First-principles data

- CoSi2 (I4/mcm): hybrid DFT (HSE06) volume 11.7 Å³/atom [experimental value: CoSi2 (Fm-3m): volume = 12.87 Å³/atom (diffraction)]
- Zn5MgO6 (P-3m1): rigid-ion Morse (force field) volume 9.1 Å³/atom
- AlGaN2 (P4/mmm): DFT (r2SCAN) volume 8.8 Å³/atom
- AgCd2Fe (P4/mmm), +1% biaxial strain in the (001) plane: DFT-PBEsol volume 16.7 Å³/atom
- Zn7SeS5Te (Cm): DFT (r2SCAN) volume 21.1 Å³/atom
- Pb3BaS4 (Cmmm), +0.8% uniaxial strain along [010]: DFT-PBEsol volume 27.3 Å³/atom
- ZrTaGa4Al6 (I-42m): hybrid DFT (HSE06) volume 17.5 Å³/atom
- Ga5In2Sb7 (I-4m2): PET-OMAD-S (machine-learned potential) volume 30.2 Å³/atom
- PoGa2Se4 (I4/m): DFT (LDA) volume 25.3 Å³/atom
- ScYO3 (Imma), at 5 GPa: vdW-DF3-opt1 volume 12.0 Å³/atom
- PbF4 (I41/amd): DFT-PBEsol volume 13.5 Å³/atom [experimental value: PbF4 (I4/mmm): volume = 14.48 Å³/atom (diffraction)]
- SnTiHfO6 (P312), at 4.5 GPa: PET-OMAD-S+D3(BJ) (machine-learned potential) volume 11.0 Å³/atom
- Cu2IrFe (P4mm): r2SCAN+rVV10 (remark: not the ground state) volume 12.3 Å³/atom
- Ni2ZrP2 (I4/mmm), -1% biaxial strain in the (100) plane: DFT-PBEsol volume 12.5 Å³/atom
- AlN (Fm-3m), -1.5% biaxial strain in the (111) plane: PET-OMAD-S+D3(BJ) (machine-learned potential) volume 7.9 Å³/atom [experimental value: unstrained AlN (P63mc): volume = 10.43 Å³/atom (diffraction)]
- PdPt2Fe3 (P4/mmm): DFT-PBEsol volume 13.4 Å³/atom